Within SevenNet-l3i5 (machine-learned potential), TlBiOSe (P4/mmm) is found to have a bulk modulus of 71 GPa.
ordered Hf0.25Ti0.75Si2 (C222) was studied in PET-MAD-S 1.6 (machine-learned potential), where its bulk modulus equals 130 GPa.
Within DFT (PBE), CuCoAl2 (Fm-3m) is found to have a bulk modulus of 148 GPa.
Within DFT (PBEsol), Co2InGe (Fm-3m) is found to have a bulk modulus of 161 GPa.
Within DFT-LDA, ScSbSe3 (R3m) is found to have a bulk modulus of 43 GPa.
Al2S2Te (I41md) was studied in SevenNet-0 (machine-learned potential), where its bulk modulus equals 20 GPa.
Within SevenNet-0 (machine-learned potential), WCr2B3 (C2/m) is found to have a bulk modulus of 317 GPa.
ScTaGe2Te2 (P4mm) was studied in PET-OMat-S (machine-learned potential), where its bulk modulus equals 84 GPa.
KSbO2 (R-3m) was studied in SevenNet-0 (machine-learned potential), where its bulk modulus equals 54 GPa.
C15 SrPt2 was studied in PET-MAD-S 1.6 (machine-learned potential), where its bulk modulus equals 120 GPa.
Within MACE-MPA-0 (machine-learned potential), AuInFe4Se8 (F-43m) is found to have a bulk modulus of 40 GPa.
Sn2LaTaO6 (R-3) was studied in MACE-MPA-0+D3(BJ) (machine-learned potential), where its bulk modulus equals 79 GPa.
diamond-cubic Ge (Fd-3m) was studied in DFT (PBE), where its bulk modulus equals 61 GPa. In the lab, it shows a bulk modulus of 77 GPa (diamond cubic).
Within EAM (force field), Fe2CoNi (P4/mmm) is found to have a bulk modulus of 141 GPa.
SiFe2Al (Fm-3m) was studied in DFT (PBEsol), where its bulk modulus equals 235 GPa.
NbAu2 (P6/mmm) (at 3 GPa) was studied in DFT (PBEsol), where its bulk modulus equals 223 GPa.